With DFT-r2SCAN, we obtain for B2PAs (Pmc2_1, #26) (remark: without LO-TO splitting) a highest zone-center phonon frequency of 772 cm-1.

With PET-MAD-S 1.6 (machine-learned potential), we obtain for Tl2SnPbTe3 (Cm, #8) (remark: without LO-TO splitting) a highest zone-center phonon frequency of 138 cm-1.

With PET-OMat-S (machine-learned potential), we obtain for Na2VI3F (Immm, #71) (remark: without LO-TO splitting) a highest zone-center phonon frequency of 429 cm-1.

With PET-OMAD-S (machine-learned potential), we obtain for In4GaAs5 (Imm2, #44) (remark: without LO-TO splitting) a highest zone-center phonon frequency of 238 cm-1. Experimentally, In0.8Ga0.2As (alloy, F-43m) has a highest zone-centre phonon of 250 cm⁻¹ (far-infrared reflectivity).

With DFT-r2SCAN, we obtain for YCu4Zn2 (I4/mmm, #139) (remark: without LO-TO splitting) a highest zone-center phonon frequency of 270 cm-1.

With DFT (LDA), we obtain for orthorhombic barium fluoride (remark: without LO-TO splitting) a highest zone-center phonon frequency of 354 cm-1. Experimentally, BaF2 (fluorite, Fm-3m) has a highest zone-centre phonon of 240.9 cm⁻¹ (single crystal, 300 K, Raman spectroscopy).

Calculations on Al5PAs4 (R3m, #160) with DFT-PBEsol (remark: without LO-TO splitting) yield a highest zone-center phonon frequency of 434 cm-1.

With BEEF-vdW, we obtain for LaNaOS (P4/nmm, #129) (remark: without LO-TO splitting) a highest zone-center phonon frequency of 463 cm-1.

With DFT-PBEsol, we obtain for CsTiO6I (P312, #149) (biaxial ε_∥ = -3%, (0001) plane) (remark: without LO-TO splitting) a highest zone-center phonon frequency of 692 cm-1.

With DFT-PBEsol, we obtain for FeB-type hafnium monosilicide (biaxial ε_∥ = +0.5%, (100) plane) (remark: without LO-TO splitting) a highest zone-center phonon frequency of 405 cm-1.

With DFT-HSE06, we obtain for Hf6NiGe2 (P-62m, #189) (remark: without LO-TO splitting) a highest zone-center phonon frequency of 229 cm-1.

With DFT-HSE06, we obtain for IrRhCu2 (P4mm) (remark: without LO-TO splitting) a highest zone-center phonon frequency of 252 cm-1.